Computed values

Task: estimate the GGA-PBE result for the (001) surface of rock-salt AgCl (Fm-3m) (5.6 Å film).
Answer: surface energy γ 0.11 J m⁻²

Q: What does HSE03 give for the (010) face of ordered Mg0.5Zn0.5O (Cm) (8.1-Å-thick slab)?
A: The theoretical Eg (direct) is 3.518 eV.
Experimentally, Mg0.5Zn0.5O (alloy, P63mc) has a band gap of 4.5 eV (film).